Benchmark for LiIO3 (P42/n)

### Volume
| source | value | notes |
|---|---|---|
| r2SCAN | 14.64 Å³/atom | calculated |
| measured | 14.58 Å³/atom | diffraction |